Simulation summary

triclinic GaHgF<sub>4</sub> in P-1, triclinic was studied in an optimally tuned hybrid with spin-orbit coupling, where its computed E<sub>g</sub> equals 6.55 eV. Within HSE06+D3, orthorhombic SnZrS<sub>3</sub> in Pnma, orthorhombic is found to have a computed E<sub>g</sub> of 1.28 eV. As measured, it has a band gap of 1.16 eV (powder, optical measurement).